Calculated properties

* Sr2Ti2As2OF2 (#139): r2SCAN meta-GGA V/N 17.7 Å3/atom
* Mg3Hg3Se5S (#8), under biaxial strain of +1% in the (001) plane: HSE06@PBE calculated bandgap 1.08 eV
* MnZn (#221): PW91 (remark: not the ground state) net magnetic moment μ 1.41 Bohr magnetons per atom
* TaTiN2 (#174), under biaxial strain of +1.5% in the (0001) plane: MACE-MPA-0 (machine-learned potential) V/N 11.0 Å3/atom
* NiAl (#166), under biaxial strain of -0.8% in the (0001) plane: GGA-PBE softest optical mode frequency at q = 0 (negative if unstable) 191.6 cm^-1
* TiNiTl (#189): DFT-LDA near-Fermi-level density of states (DOS, window half-width ≈ 0.2 eV) 0.861 states/eV per atom, spin polarization P close to the Fermi level 7.49 %, maximum local spin moment 0.115 μB
* ZrTaNb2N4 (Pmm2), +2.4% biaxial strain in the (001) plane: PW91 near-Fermi-level density of states (DOS, window half-width ≈ 0.2 eV) 0.372 states/eV per atom
* rhombohedral Al4C3 (#166), under biaxial strain of +1.5% in the (0001) plane: GGA-PBE calculated min. direct gap 1.969 eV
* MgZnSi2N4 (#7), +2.4% [010] uniaxial strain, lateral dimensions fixed: GGA-PBEsol harmonic mean of the directional hole effective masses 1.121 m₀, energy difference ΔE with respect to the unstrained lattice 5.767 meV/atom, stress along the uniaxial loading direction (positive for tension) 7.907 GPa
* Au (#225), pressure: 4 GPa: GGA-PBEsol near-Fermi-level density of states (DOS, window half-width ≈ 0.2 eV) 0.279 states/eV per atom, average Fermi velocity 13.49 10⁵ m/s, T_m 1328 K [measured: Au (fcc, Fm-3m) at ambient pressure: melting point 1337 K]
* Sr2ZrPbO6 (#225): GGA-PBEsol softest optical mode frequency at q = 0 (negative if unstable) -190.8 cm^-1
* bcc Mo: r2SCAN meta-GGA near-Fermi-level density of states (DOS, window half-width ≈ 0.2 eV) 0.562 states/eV per atom, average Fermi velocity 8.383 10⁵ m/s, isotropic shear modulus μ (Hill approximation) 127.8 GPa, aggregate Young's modulus Y (VRH) 331.9 GPa, C11 497.0 GPa, C12 164.4 GPa [measured: shear modulus 122 GPa (298 K), Young's modulus 324 GPa (bcc), C11 463.7 GPa (single crystal, 273 K), C12 179 GPa (single crystal)]
* Pt4CuAl10 (#139), uniaxial strain ∥ [110]: -1.2%: SevenNet-l3i5 (machine-learned potential) energy difference ΔE with respect to the unstrained lattice 0.252 meV/atom, stress along the uniaxial loading direction (positive for tension) -0.393 GPa
* Hf2ZrCN2 (#12), chemically ordered, Immm: GGA-PBEsol (remark: doubtful: it includes the strain energy of another functional's geometry) ΔE relative to the C2 configuration 0.996 meV/atom
* LaTaO4 (Pmn21): SevenNet-l3i5 (machine-learned potential) V/N 24.6 Å3/atom [measured: LaTaO4 (Cmc21): volume 13.63 Å³/atom (diffraction)]
* Ru2Co3Cu5 (#187): GGA-PBE V/N 12.2 Å3/atom
* lacunar spinel Mo4AlS8 (#216), under biaxial strain of -0.75% in the (001) plane: GGA-PBEsol (remark: doubtful: the average over energy may be far from the value at the Fermi level itself, and can even change the other way) near-Fermi-level density of states (DOS, window half-width ≈ 0.4 eV) 0.368 states/eV per atom, spin polarization P close to the Fermi level -9.13 %
* CrFePtNi (#25): SevenNet-0 (machine-learned potential) V/N 12.6 Å3/atom
* AgCu4As3S4 (Pm), at 4 GPa: PET-OMAD-S (machine-learned potential) V/N 17.5 Å3/atom
* In3As2Sb (#156): r2SCAN meta-GGA (remark: doubtful: it includes the strain energy of another functional's geometry) E_form -0.32 eV per atom
* GaBO2Se (#46): GGA-PBEsol ρ 4.433 g/cc, mean NN distance 1.715 angstrom, unit-cell edge length a 4.866 angstrom, lattice constant b 9.331 angstrom, unit-cell parameter c 6.320 angstrom, average nearest-neighbor distance at the 2-coordinate Se site 2.449 angstrom
* Ag3In3Bi2 (#6), under biaxial strain of -2% in the (001) plane: revPBE near-Fermi-level density of states (DOS, window half-width ≈ 0.2 eV) 0.388 states/eV per atom
* Ti6InPb (P-6m2), -1% biaxial strain in the (11-20) plane: DFT-LDA unit-cell edge length a 5.765 angstrom, unit-cell parameter c 4.646 angstrom, ρ 7.481 g/cc, mean NN distance 2.818 angstrom, shortest bond length from In to its first coordination sphere 2.870 angstrom, d_max from In to its first coordination shell 2.933 angstrom
* Co9Cu5 (#156), under biaxial strain of -0.8% in the (0001) plane: GGA-PBEsol near-Fermi-level density of states (DOS, window half-width ≈ 0.4 eV) 0.881 states/eV per atom, spin polarization P close to the Fermi level -52.84 %, maximum local spin moment 1.635 μB, energy difference ΔE with respect to the unstrained lattice 2.117 meV/atom, average in-plane stress (tensile positive) -3.913 GPa
* Sn2ZrTiO6 (P4mm): HSE06 hybrid DFT calculated bandgap 2.48 eV
* CuAu-ordered Ga0.5Al0.5As: r2SCAN+rVV10 polycrystalline transverse sound velocity 3.188 km s⁻¹, θ_D^el 372.6 K
* InAl5Sb6 (P3m1): RPBE E_form -0.18 eV per atom
* AgO (P21/c), -0.8% biaxial strain in the (001) plane: HSE06@PBE (remark: doubtful: the step to a band edge, which was taken from another method's bands, may not hold here) calculated min. direct gap 0.601 eV
* cubic perovskite SrRuO3, pressure: 2.5 GPa: GGA-PBEsol V/N 11.8 Å3/atom [measured: SrRuO3 (Pnma) at ambient pressure: volume 12.08 Å³/atom (diffraction)]
* ZrTiPdSi3 (#38): PET-OMat-S (machine-learned potential) compression modulus 125 GPa
* antifluorite Li2S: r2SCAN+D3(BJ) softest optical mode frequency at q = 0 (negative if unstable) 346.5 cm^-1
* GaB5N4P2 (#8): DFT-LDA (remark: doubtful: it includes the strain energy of another functional's geometry) E_form -0.48 eV per atom